When Ge1 Si7 (space group Pmm2) is calculated with AM05, the lowest Γ-point phonon frequency excluding acoustic modes (imaginary reported as negative) is 104.3 cm-1. When RuMo2Si6 (space group P-3m1) is calculated with WC, the density of states N(E) averaged over approximately EF ± 0.2 eV is 0.547 states/eV per atom. When As1 Bi2 In2 Lu1 (space group P-6m2) is calculated with SCAN, the volume per atom is 36.0 A^3/atom. When Hg1 Se2 Zn1 (space group P3m1) (constrained to the HgZnS2 lattice) is calculated with GGA-PBEsol (remark: without LO-TO splitting), the ω_max(Γ) is 264 cm-1. We ran r²SCAN on C5 Ta1 Ti4 (space group I4/mmm) (+1.6% equibiaxial strain in (100)) and found that its density of states N(E) averaged over approximately EF ± 0.2 eV is 0.200 states/eV per atom. We ran PBEsol0 on Bi1 I6 K2 Rb1 (space group Fm-3m) and found that its computed lowest direct bandgap is 4.192 eV. We ran LDA on a freestanding sheet of P1 S4 V1 and found that its WF is 5.25 eV. We ran r²SCAN on Ba3 Hf1 O9 Pb2 (space group P4/mmm) and found that its density of states N(E) averaged over approximately EF ± 0.4 eV is 0.221 states/eV per atom. We ran GW (G₀W₀@PBE) on WMoSe2Te2 (space group P3m1) (-0.8% uniaxial strain along [1-100]) (remark: doubtful) and found that its computed band gap is 0.80 eV. When Ag1 Ca1 La1 O6 Te1 (space group F-43m) is calculated with MACE-MPA-0 (machine-learned potential), the lowest Γ-point phonon frequency excluding acoustic modes (imaginary reported as negative) is -257.3 cm-1. We ran PET-MAD-S 1.6 (machine-learned potential) on Rh1 Ru3 (space group P-6m2) (-1.5% equibiaxial strain in (0001)) and found that its lowest Γ-point phonon frequency excluding acoustic modes (imaginary reported as negative) is 118.4 cm-1. When HfGe5N8 (space group I-4) is calculated with r²SCAN, the volume per atom is 12.0 A^3/atom. When Ca1 O6 Pb1 Sn2 (space group I-42m) is calculated with WC (remark: doubtful), the direction-averaged hole mass mh (harmonic mean) is 1.253 m_e. We ran LDA on VSnS4 (space group P2/m) (+1.6% uniaxial strain along [001]) and found that its computed band gap is 0.00 eV. When Cd2 Mg1 S4 Zn1 (space group P3m1) (+1.5% equibiaxial strain in (0001)) is calculated with HSE06@PBE, the computed band gap is 2.62 eV. When Fe1 Na4 O3 (space group Cc) (ferromagnetic (001) planes stacked antiferromagnetically) is calculated with HSE, the computed lowest direct bandgap is 2.751 eV and the maximum local spin moment is 3.586 μB. When L12 MgAg3 is calculated with optB88-vdW, the lowest Γ-point phonon frequency excluding acoustic modes (imaginary reported as negative) is 98.70 cm-1. As measured, unstrained Si (diamond cubic, Fd-3m) has a highest zone-centre phonon of 520 cm⁻¹ (single crystal, micro-Raman). When R8 elemental silicon (-0.5% [0001] uniaxial strain) is calculated with SCC-DFTB (tight binding) (remark: without LO-TO splitting), the ω_max(Γ) is 485 cm-1. We ran LAK on Al1 Cu2 Mo1 (space group F-43m) and found that its density of states N(E) averaged over approximately EF ± 0.2 eV is 0.318 states/eV per atom, its average Fermi velocity is 5.652 10⁵ m/s, its spin polarisation near the Fermi level is -11.37 % and its maximum local spin moment is 2.102 μB. We ran GGA-PBEsol on C2 Hf1 N2 Ti3 (space group Pmm2) (under uniaxial strain of +3% in the [010] direction, other dimensions fixed) and found that its density of states N(E) averaged over approximately EF ± 0.2 eV is 0.294 states/eV per atom, its energy difference ΔE with respect to the unstrained lattice is 15.85 meV/atom and its uniaxial normal stress (compression negative) is 15.87 GPa. We ran r2SCAN+rVV10 on Ge2 O5 Y2 (space group P-3m1) and found that its me* is 0.44 m_e. Measurements on unstrained WO3 (P21/c) find a volume of 13.24 Å³/atom (diffraction). We ran GGA-PBEsol on WO3 (space group Pm-3m) (-1% biaxial strain in the (110) plane) and found that its volume per atom is 13.7 A^3/atom. When Ge1 Pt2 Si1 Ti2 (space group Pmn21) (-1% [010] uniaxial strain) is calculated with MACE-MPA-0 (machine-learned potential), the volume per atom is 15.4 A^3/atom. Experimentally, In2Si2O7 (C2/m) has a density of 5112 kg/m³ and a = 6.626, b = 8.604, c = 4.707 Å (single crystal, 300 K, single-crystal X-ray diffraction, on the paper's own axes). When indium pyrosilicate (space group C2/m) is calculated with GGA-PBE, the mass density is 4.835 g/cm³, the mean nearest-neighbour distance is 1.733 Å, the length of lattice vector a is 6.720 Å, the length of lattice vector b is 8.753 Å, the cell parameter along the c axis is 4.765 Å and the β angle of the conventional unit cell is 102.9 deg.